LaAuO2 (R-3m), (11-20) surface, 7.8 Å film / MS2 / E_vac − E_VBM 4.43 eV
cubic InP (F4̄3m) / HSE06@PBE / calculated band gap 1.32 eV [experiment: band gap 1.35 eV (300 K)]
L12 Fe₃Ni / PBEsol / atomic volume 10.7 Å³/atom
MgB2TiO6 (R-3) / MACE-MPA-0 (machine-learned potential) / E_form -2.84 eV atom⁻¹
alpha-Si₃N₄, neutral Si vacancy (V_Si) (site 2 of 2), 28-atom cell, N-rich / PBEsol (remark: doubtful: it includes the strain energy of another functional's geometry) / formation energy E_f 8.40 eV
CsCl-type RuAl, Ag atom occupying a Ru lattice site (Ag_Ru), 1 in 16 / r2SCAN (remark: doubtful) / electronic DOS in a window of about ±0.4 eV centered on the Fermi energy 0.608 states/eV per atom
In₃GaSb₄ (P4̄3m) / PBE (remark: doubtful: the pseudopotential, basis or grid may have caused an error) / highest phonon frequency at q = 0 for the cell used in the calculation 165.1 1/cm
Hf₂Ta₂NbC₅ (Cm), neutral Hf-on-Ta antisite (Hf_Ta) (site 1 of 2), 30-atom cell / r2SCAN / electronic DOS in a window of about ±0.4 eV centered on the Fermi energy 0.251 states/eV per atom
WGeSi (C2/m), Sb substituting for Ge, 1 in 12 / r2SCAN+SOC / electronic DOS in a window of about ±0.4 eV centered on the Fermi energy 0.173 states/eV per atom
RuSbS (P21/c), (001) surface, 8.6 Å film / PBEsol / surface energy γ 1.28 J/m2
rock-salt ZrN (0 0 1), 6.8 Å film / optB86b-vdW (remark: doubtful: it includes the strain energy of another functional's geometry) / surface energy γ 1.78 J/m2
HfZrS4 (C2/m), Bi substituting for Zr, 25% Bi / r2SCAN+D3(BJ) (remark: doubtful) / total spin magnetic moment of the cell 0.127 μB / maximum atom-resolved spin moment 0.012 μB
ZrTiO₄ (1 0 0) (Pmn2₁), 7.8 Å film / PBEsol / calculated band gap 3.86 eV [experiment: bulk ZrTiO4 (alloy, Pbcn): band gap 3.65 eV (diffuse reflectance at room temperature)]
fcc Ir / LDA / electronic DOS in a window of about ±0.4 eV centered on the Fermi energy 0.860 states/eV per atom
ZnTi4As4Se (I4/mmm) / PBEsol / atomic volume 19.4 Å³/atom
h-BN-type MgO (101̄0), 9.1 Å film / HSE06@PBE / calculated band gap 4.63 eV [experiment: bulk MgO (phase not stated): band gap 7.8 eV (bulk value, approximate)]